* TiSi15C16 (I-43m), (110) surface: r²SCAN (remark: on the TiSi3C4 side of (110), C next to Ti, H to C) dissociative chemisorption energy of CH4 with fragments on neighbouring sites at the r²SCAN level -0.78 eV
* AcAl2O6Pr (No. 155), ion: H, by: interstitial, directions: 3: r2SCAN (on a learned potential's structures, which DFT didn't relax again where its forces were small, with any size correction from that potential's own relaxations) (remark: here with no correction for the supercell's size) hydrogen interstitial migration energy for three-dimensional diffusion 0.28 eV
* C2Hf2NZr (No. 194): r²SCAN crystallographic density Dx 10.88 g/cc, decomposition energy (negative if stable) 52 meV per atom, cohesion energy 7.76 eV per atom, DOS at the Fermi level 0.14 per eV per atom
* CsTi3O6 (Cm): r²SCAN cell volume per atom 16.5 A^3/atom
* C14GeSi13 (No. 25), vacant C site (VC): r2SCAN+rVV10, against HSE06's band edges donor transition level below the conduction band minimum 0.36 eV, energy separation between the deepest defect level and the nearest band edge 0.63 eV
* CaMoO5Zn (No. 12): r²SCAN net magnetic moment μ 0.00 Bohr magnetons per atom
* B2KNaO10Te2 (No. 5): DD-r2SCANH with spin-orbit coupling calculated band-gap energy 4.73 eV
* AgHgK3Sb2 (No. 7): r²SCAN cell volume per atom 39.6 A^3/atom
* Al4CaO12Sr6Te (No. 123): r²SCAN cell volume per atom 14.0 A^3/atom
* Mo3O12Tl2 (No. 148): r2SCAN+U ΔHf -1.59 eV per atom
* CuMg (No. 221): r²SCAN ΔHf -0.06 eV per atom
* Bi2K3O12V3 (No. 15): r²SCAN cell volume per atom 15.8 A^3/atom; vs measured: volume 15.81 Å³/atom (diffraction)